Computed values

When NbTaAl (P63/mmc) is calculated with DFT (PBEsol), the V/N is 16.8 Å^3/atom.

When full-Heusler FeCo2Al is calculated with DFT (PBEsol), the V/N is 11.1 Å^3/atom.

We ran r2SCAN meta-GGA on RhLiZnGa (Pm) (superlattice with a 1 + 1 repeat) and found that its V/N is 13.7 Å^3/atom.

We ran r2SCAN meta-GGA on SrNiRuGe2 (I-4m2) and found that its V/N is 18.6 Å^3/atom.

When Hf4InGa (C2/m) is calculated with r2SCAN meta-GGA, the V/N is 20.7 Å^3/atom.

When YTaS4 (P2/m) is calculated with HSE06+D3, the V/N is 23.4 Å^3/atom.

We ran HSE06 hybrid DFT on Sr4CuAuBi2 (P4/nmm) (superlattice with a 2 + 2 repeat) and found that its V/N is 31.8 Å^3/atom.

We ran r2SCAN meta-GGA on Y3Sc3Zn2N2 (R-3m) (superlattice with a 1 + 1 repeat) and found that its V/N is 19.2 Å^3/atom.

When Fe2Pd3Au (Cmmm) is calculated with PET-OMat-S (machine-learned potential), the V/N is 14.8 Å^3/atom.

When HfZrZnN (Amm2) (superlattice with a 1 + 1 repeat) is calculated with DFT (PBEsol), the V/N is 15.0 Å^3/atom.

We ran rev-vdW-DF2 on NbVTe4 (P-3m1) (4 + 4 superlattice) and found that its V/N is 25.6 Å^3/atom.

We ran DFT (PBEsol) on ordered RhAl0.5In0.5 (R-3m) (superlattice with a 2 + 2 repeat) and found that its V/N is 14.8 Å^3/atom.

We ran DFT (PBEsol) on Co3Pt (P4/mmm) and found that its V/N is 11.7 Å^3/atom.

When cubic Laves phase NbCr2 is calculated with DFT-LDA, the V/N is 13.1 Å^3/atom. Experiment gives NbCr2 (Fd-3m) a volume of 14.13 Å³/atom (diffraction).

We ran PET-OMat-S (machine-learned potential) on Mn2CoNiSi2 (Pmc21) (superlattice with a 1 + 1 repeat) and found that its V/N is 12.0 Å^3/atom.

We ran HSE06 hybrid DFT on WO3 (P63) and found that its V/N is 12.1 Å^3/atom. In experiments on WO3 (P21/c), the volume is 13.22 Å³/atom (diffraction).

When SrAuAs (P63/mmc) is calculated with AM05, the V/N is 24.2 Å^3/atom.

We ran HSEsol+SOC on ordered BaMg2Zn0.5Cd0.5Au (P4mm) (superlattice with a 2 + 2 repeat) and found that its V/N is 25.8 Å^3/atom.

We ran MACE-MPA-0 (machine-learned potential) on LaCl2I (P21/m) and found that its V/N is 31.1 Å^3/atom.

When TiAu2 (I4/mmm) is calculated with DFT (PBEsol), the V/N is 16.6 Å^3/atom. When it is measured, the volume is 16.74 Å³/atom (diffraction).

When ScAlTe3 (Pmm2) (2 + 2 superlattice) is calculated with DFT (PBEsol), the V/N is 36.6 Å^3/atom.

When D023 TiAl3 (I4/mmm) is calculated with r²SCAN+rVV10, the V/N is 15.5 Å^3/atom.

We ran r2SCAN meta-GGA on TiMnCo4Sn2 (P4/nmm) (2 + 2 superlattice) and found that its V/N is 13.6 Å^3/atom.

When Hg5ZnSeSTe4 (P3m1) (superlattice with a 2 + 2 repeat) is calculated with DFT (PBEsol), the V/N is 30.9 Å^3/atom.